PET-OMAD-S (machine-learned potential) run on hexagonal GaTe (gallium(II) telluride) [P63mc] (remark: doubtful: it includes the strain energy of another functional's geometry) finished: formation energy = -0.31 eV/atom; vs experiment: GaTe (C2/m): formation enthalpy = -78.8 kJ/mol (298 K, calorimetry)
LAK run on triclinic Na2BiSbO4 [P1] (remark: doubtful: it includes the strain energy of another functional's geometry) finished: formation energy = -1.63 eV/atom
PET-MAD-S 1.6 (machine-learned potential) run on orthorhombic HfGeSi [Fdd2] finished: formation energy = -0.44 eV/atom
PET-OMAD-S (machine-learned potential) run on monoclinic Bi5Sb3Se12 [Pm] finished: formation energy = -0.32 eV/atom
PBE run on hexagonal TiGeC2 [P63mc] finished: formation energy = 0.16 eV/atom
r2SCAN+SOC run on hexagonal IrRhPt6 [P-6m2] (remark: doubtful: it includes the strain energy of another functional's geometry) finished: formation energy = 0.10 eV/atom
r2SCAN+rVV10 run on orthorhombic Mo4IrPt2Ag [Pmm2] finished: formation energy = -0.11 eV/atom
MACE-MPA-0 (machine-learned potential) run on SrCaTi2O6 [I4mm] finished: formation energy = -3.27 eV/atom
WC run on tetragonal Sr2TiSnO6 [P4/mmm] (remark: doubtful: it includes the strain energy of another functional's geometry) finished: formation energy = -2.76 eV/atom
revTPSS run on orthorhombic ordered TiSi0.5Ge1.5 [C2221] (remark: doubtful: it includes the strain energy of another functional's geometry) finished: formation energy = -0.61 eV/atom
PBEsol run on Pb3O2S [P-3m1] finished: formation energy = -0.81 eV/atom
PET-MAD-S 1.6 (machine-learned potential) run on cubic Hg2Ge [Fm-3m] finished: formation energy = 0.33 eV/atom
TPSS run on tetragonal Sb2Se8I [I422] (remark: doubtful: it includes the strain energy of another functional's geometry) finished: formation energy = 0.03 eV/atom
MACE-MPA-0 (machine-learned potential) run on tetragonal PdPtNi2 [P4mm] finished: formation energy = -0.02 eV/atom
PBE run on tetragonal Zn2CdHgTe4 [P-42m] finished: formation energy = -0.37 eV/atom
PBEsol run on monoclinic Al4AsN3 [Cm] finished: formation energy = -0.88 eV/atom
PBEsol run on Li3Ti2Ir3B [R3m] finished: formation energy = -0.32 eV/atom
r2SCAN+rVV10 run on trigonal WNbS3Te [P3m1] (remark: doubtful: it includes the strain energy of another functional's geometry) finished: formation energy = -0.81 eV/atom
PBE run on tetragonal Ni3Cu [I4/mmm] finished: formation energy = 0.03 eV/atom
revTPSS run on D019 Fe3Ge [P63/mmc] (remark: doubtful: it includes the strain energy of another functional's geometry) finished: formation energy = -0.18 eV/atom
PBEsol run on tetragonal Pb2ZrTiO6 (lead zirconate titanate 50/50) [I4mm] finished: formation energy = -2.45 eV/atom
PBE+rVV10L run on monoclinic ordered PdGe0.5Si0.5 [P21] (remark: doubtful: it includes the strain energy of another functional's geometry) finished: formation energy = -0.38 eV/atom
SevenNet-l3i5+D3(BJ) (machine-learned potential) run on tetragonal Li2BiCl5 [I4/m] finished: formation energy = -1.48 eV/atom
r2SCAN run on cubic Ni3S4 (trinickel tetrasulfide) [Fd-3m] finished: formation energy = -0.50 eV/atom; vs experiment: formation enthalpy = -301.1 kJ/mol (298.15 K, assessed value in thermochemical tables)
LDA run on trigonal Si2C (disilicon carbide) [P3m1] (remark: doubtful: it includes the strain energy of another functional's geometry) finished: formation energy = 0.10 eV/atom
r2SCAN run on orthorhombic Ta2CuAl [Pmmm] (remark: doubtful: it includes the strain energy of another functional's geometry) finished: formation energy = -0.09 eV/atom
AM05 run on In3GaAs4 [Cm] (remark: doubtful: it includes the strain energy of another functional's geometry) finished: formation energy = -0.21 eV/atom
PW91 run on orthorhombic AgAuSn8 [C222] finished: formation energy = 0.01 eV/atom
r2SCAN+rVV10 run on MgCuO2 [P3m1] (remark: doubtful: it includes the strain energy of another functional's geometry) finished: formation energy = -1.75 eV/atom
rev-vdW-DF2 run on tetragonal ordered Ge0.5Sn0.5O [P4mm] finished: formation energy = -1.33 eV/atom
PET-OMAD-S (machine-learned potential) run on orthorhombic AlPN2 [Amm2] (remark: doubtful: it includes the strain energy of another functional's geometry) finished: formation energy = -0.17 eV/atom
PBE run on orthorhombic YMnAs [Cmcm] finished: formation energy = -0.63 eV/atom